DFT results

Crystal  Symmetry  Method  Volume [Å³/atom]  measured
Ta₅W₃  No. 229  DFT-HSE06  17.1  -
Zr₃Co₄Ge₄  No. 71  DFT-r2SCAN  14.8  -
SrLaAsS  No. 160  DFT-r2SCAN  29.1  -
VPt₄Pd₂  No. 12  DFT-r2SCAN  14.8  -
Cs₂ThBr₆  No. 225  BEEF-vdW  43.9  -
VNi₈  No. 139  MEAM (force field)  11.4  -
Cd2SPo  I-42d  DFT-r2SCAN  31.2  -
MgCdZnSe₃  No. 186  DFT-HSE06  26.2  -
VCoSi  No. 166  SevenNet-0 (machine-learned potential)  13.7  VCoSi (Pnma): volume 12.23 Å³/atom (293 K, diffraction)
NiB  Cmcm  optPBE-vdW  8.2  volume 8.02 Å³/atom (diffraction)
Sc₆Co₃AsP₂  No. 5  r²SCAN+rVV10  16.6  -
Ti₂VC₃  No. 139  DFT-PBEsol  9.5  -
SrPb₃  No. 221  OFR2  30.3  SrPb3 (P4/mmm): volume 30.84 Å³/atom (diffraction)
MgIrAgIn  No. 216  PET-OMAD-S (machine-learned potential)  16.7  -
Hf₂CoAu  No. 11  DFT-r2SCAN  17.8  -
AgBS₂  No. 4  DFT-r2SCAN  19.2  -
A15 Mo3Pt  Pm-3n  EAM (force field)  16.0  volume 15.50 Å³/atom (diffraction)
VMoCu₁₀  No. 12  MACE-MPA-0 (machine-learned potential)  12.7  -
MnRu5  Amm2  DFT-PBEsol  12.9  -
Ga₃AlP₃As  No. 6  rMS-RPBEl  21.4  -
B2 NiAl  -  DFT (LDA)  11.4  volume 11.96 Å³/atom (diffraction)
Zr₄AuAs  No. 124  SevenNet-0 (machine-learned potential)  20.7  -
Sc₂NS  No. 194  r²SCAN+D3(BJ)  14.1  -
Hf₂CSn  No. 160  DFT-r2SCAN  17.4  -